Q: What does PET-OMAD-S (machine-learned potential) give for the point defect V_Cu[0] (site 2 of 2) in Cu₂InAlO₄ (space group P2/m, monoclinic) (32-atom supercell, elemental reference states)?
A: The energy of formation is 1.14 eV.

Task: estimate the WC result for TiGeO₄(0 1 0) surface (space group Cmmm, orthorhombic) (film thickness 9.6 Å).
Answer: VBM depth below vacuum 7.40 eV

Q: What does DFT (r2SCAN) give for NbCo₆Ge₆(101̄1) surface (space group P6/mmm, hexagonal) (film thickness 3.7 Å) (remark: doubtful: it includes the strain energy of another functional's geometry)?
A: The surface energy per unit area is 1.57 J/m^2.

Q: What does PET-OMat-S (machine-learned potential) give for VNbO4 (space group Imm2)?
A: The bulk modulus K is 103 GPa.

Q: What does DFT (PBE) give for HfZrO₄ (space group Pban, orthorhombic)?
A: The average electronic part of the relative permittivity is 5.257 and the polarization-averaged long-wavelength refractive index is 2.293.

Q: What does DFT (PBEsol) give for OsSbS(0 0 1) surface (space group P2₁/c, monoclinic) (film thickness 8.7 Å)?
A: The mean nearest-neighbor separation is 2.370 angstrom, the geometric slab thickness excluding atomic radii is 6.948 angstrom and the shortest interatomic contact is 2.250 angstrom.

Q: What does PET-MAD-S 1.6 (machine-learned potential) give for Al substituting for Si (next to 2 C) in Si4C3Ge (space group Pmm2) (1 in 16)?
A: The substitution energy E_sub is -0.92 eV.

Q: What does DFT-LDA give for a sheet of 3R-WS2 (space group R3m) (1 layer)?
A: The VBM depth below vacuum is 5.93 eV.
Measurements on WS2 (R3m) find an ionisation energy of 5.74 eV (film, 1 layer).

Q: What does DFT (PBE) give for the point defect F_O (site 3 of 3) in TiO₂ (space group C222₁, orthorhombic) (1-in-24 replacement) (remark: doubtful)?
A: The total magnetic moment per cell is 0.499 μ_B and the largest local spin magnetic moment μ_spin is 0.089 μ_B.

Task: estimate the PW91 result for AgAl(101̄1) surface (space group R3̄m, rhombohedral) (film thickness 7.7 Å).
Answer: calculated bandgap energy 0.00 eV

Task: estimate the PBEsol+D3 result for the (001) surface of GeSiO4 (space group P21/c) (9.4 Å film) (remark: doubtful: it includes the strain energy of another functional's geometry).
Answer: surface energy per unit area 2.25 J/m^2

Q: What does DFT-LDA give for CoNi₂Si₆ (space group Immm, orthorhombic)?
A: The E_form is -0.55 eV atom⁻¹.